trigonal Hf$_{2}$N$_{2}$S [P-3m1], at 2 GPa by r2SCAN meta-GGA → volume 14 Å³ per atom
cubic CrIr$_{3}$ [Pm-3m], -1.5% biaxial strain in the (110) plane by DFT (PBEsol) (remark: without LO-TO splitting) → highest zone-center phonon 207 cm⁻¹
InAlAsSb [P2221] by DFT-LDA → lowest optical phonon at the zone centre (negative if imaginary) 43.55 cm⁻¹
antiperovskite Sc$_{3}$InN [Pm-3m] by r2SCAN meta-GGA → volume 18 Å³ per atom; vs experiment: volume = 17.60 Å³/atom (diffraction)